* TaCr2 (P63/mmc), neutral H interstitial, 36-atom cell, Ta-rich: PET-OMat-S (machine-learned potential) formation energy 0.09 eV
* Sn2ZnO3 (P21/m): PBE+D3(BJ) lattice constant a 5.983 Å, lattice constant b 4.020 Å, lattice constant c 8.679 Å
* rutile MgF2: DFT-PBEsol volume 10.9 Å³/atom [experiment: volume = 10.87 Å³/atom (diffraction)]
* O3-type NaCrS2, (11-20) surface plane, t_film = 7.1 Å: BLYP magnetic moment 0.75 μB/atom
* indium gallium aluminum nitride InGa3Al2N6 (Pm, No. 6), substitutional Pb on the Al site (site 2 of 2), 1 of 4 replaced: DFT-r2SCAN substitution energy 6.24 eV
* strontium telluride SrTe, (110) surface slab, ~9 Å thick: DFT-HSE06 theoretical smallest direct gap 2.567 eV
* ordered Sn0.5Ge0.5O2 (P-421m, No. 113), (1 0 0) surface plane, t_film = 4.6 Å: DFT-PBEsol electron affinity 5.88 eV
* MnZnF2Cl2 (Cmmm, No. 65), (1 0 0) surface plane, t_film = 6.8 Å: DFT-PBEsol mean distance to the nearest neighbour 2.121 Å, distance between the film's outermost nuclei 6.166 Å, shortest distance between two atoms 1.960 Å
* Pd5In3 intermetallic (Pbam, No. 55), substitutional Al on the In site (next to 4 In and 8 Pd), 16.7% Al substitution: DFT-PBE density of states within about 0.4 eV of the Fermi level 0.345 states/eV per atom
* magnesium tin arsenide MgSnAs2 (R3m, No. 160), (11-20) surface plane, t_film = 8.7 Å: DFT-PBE surface energy 0.46 J/m2
* ST12 Ge, (0 0 1) surface plane, hydrogen-terminated film, 7.2 Å thick: DFT-PBEsol ionization potential 5.15 eV
* KHg2 intermetallic (Imma, No. 74), (1 1 0) surface plane, t_film = 4.5 Å: revPBE surface energy 0.49 J/m2